Simulation summary

copper aluminium ditelluride in P3m1, No. 156, at 6 gigapascals by MACE-MPA-0 (machine-learned potential) -> volume 25.5 A^3/atom
Pd1 W6 Zn1 in P4/mmm, No. 123, ε_[110] = -2.4%, uniaxial by DFT-PBE -> volume 15.6 A^3/atom
Fe2SbTe in P-6m2, +0.8% uniaxial strain along [0001] by PET-OMat-S (machine-learned potential) -> volume 18.3 A^3/atom
C3 Nb1 Ta1 W1 in P-62m, No. 189 by PET-OMat-S (machine-learned potential) -> volume 11.9 A^3/atom
Cs1 F6 K1 Pt1 in F-43m, No. 216, ε_[111] = +3%, uniaxial by DFT-PBE -> volume 20.7 A^3/atom
Al1 C1 Ga1 O1 in P3m1, No. 156 by PET-OMat-S (machine-learned potential) -> volume 12.3 A^3/atom
platinum digermanide in Pnnm, No. 58, (001) biaxial strain, ε = +2% by DFT (r2SCAN) -> volume 18.0 A^3/atom; vs lab value: unstrained PtGe2 (Pnnm): volume 17.39 Å³/atom (diffraction)
ordered Hf0.5Zr0.5S2 in P-4m2, No. 115 by DFT (LDA) -> volume 19.4 A^3/atom
Cd1 Mg6 O8 Zn1 in P4/mmm, No. 123, ε_[001] = +1%, uniaxial by SevenNet-l3i5 (machine-learned potential) -> volume 10.4 A^3/atom
F4 Mn1 Ni1 in Cmmm, No. 65, (001) biaxial strain, ε = +2% by PET-OMat-S (machine-learned potential) -> volume 12.9 A^3/atom
ordered Sn0.25Ge0.5Si0.25 in Cm, No. 8, Cm-type order, 62% pairs of dissimilar atoms by GFN1-xTB (tight binding) -> volume 25.5 A^3/atom
ordered Ta0.5Nb0.5W in Pmmm, No. 47 by DFT (r2SCAN) -> volume 16.8 A^3/atom
Hg1 S1 Se1 Zn1 in R3m, No. 160, (0001) biaxial strain, ε = -0.5% by PET-OMAD-S+D3(BJ) (machine-learned potential) -> volume 22.9 A^3/atom
As1 Br1 Na1 Y1 in R3m, No. 160, (0001) biaxial strain, ε = -1% by DFT (LDA) -> volume 25.0 A^3/atom
ordered Ta0.6Nb0.4C in R-3m, No. 166, (0001) biaxial strain, ε = +1% by DFT-PBEsol -> volume 11.1 A^3/atom
Bi1 Cu1 O1 Te1 in P4/nmm, No. 129, ε_[001] = -3%, uniaxial by DFT-PBE -> volume 19.8 A^3/atom
Bi1 Nb1 O6 Pb2 in P4/mmm, No. 123, at 2 gigapascals by MACE-MPA-0 (machine-learned potential) -> volume 15.4 A^3/atom
2H-MoTe2 in P63/mmc, +1% uniaxial strain along [11-20] by vdW-DF-cx -> volume 25.6 A^3/atom; vs lab value: unstrained MoTe2 (P63/mmc): volume 24.96 Å³/atom (diffraction)
Ba1 O6 Sr1 Ti1 Zr1 in Pmmm, No. 47 by DFT (LDA) -> volume 13.0 A^3/atom
6H-ZnS in P63mc, -1.5% uniaxial strain along [0001] by Stillinger-Weber (force field) -> volume 19.7 A^3/atom; vs lab value: unstrained ZnS (16-layer polytype, P63mc): volume 19.78 Å³/atom (diffraction)
L10 AuCu in P4/mmm, No. 123, (001) biaxial strain, ε = +1% by DFT-PBE -> volume 15.1 A^3/atom; vs lab value: unstrained AuCu (P4/mmm): volume 14.39 Å³/atom (diffraction)
K5AuO2I2 in Pbam by PET-OMat-S+D3(BJ) (machine-learned potential) -> volume 27.6 A^3/atom; vs lab value: volume 27.84 Å³/atom (diffraction)
InB3N2As2 in R3m, at 8 GPa by DFT-PBEsol -> volume 11.7 A^3/atom
Zr2CS2 in I4/mmm by rVV10 -> volume 21.1 A^3/atom
rocksalt germanium(II) sulfide by optB88-vdW -> volume 20.9 A^3/atom; vs lab value: GeS (Pnma): volume 20.48 Å³/atom (diffraction)
Ir3 O8 W1 in C2/m, No. 12, (100) biaxial strain, ε = +0.75% by PET-MAD-S 1.6 (machine-learned potential) -> volume 11.0 A^3/atom
Al1 Ga1 In2 Sb4 in Pmm2, No. 25, ε_[010] = -1.5%, uniaxial by PET-MAD-S 1.6 (machine-learned potential) -> volume 31.8 A^3/atom
ScGaN2 in C2/m by PET-MAD-S 1.6 (machine-learned potential) -> volume 10.4 A^3/atom
Al2 C1 Ge1 Mg1 in P3m1, No. 156, at 1.5 gigapascals by DFT-PBE -> volume 15.4 A^3/atom
Al1 Nb1 O8 Ta1 Y1 in P2, No. 3 by DFT-PBEsol -> volume 11.4 A^3/atom
Ag2Sn3 in P-3m1, -2% uniaxial strain along [11-20] by PET-OMat-S (machine-learned potential) (remark: doubtful: it relaxed to a cell whose proportions differ from the given one's by over 8%) -> volume 25.1 A^3/atom
In1 Si1 in Fm-3m, No. 225 by DFT-PBE -> volume 22.4 A^3/atom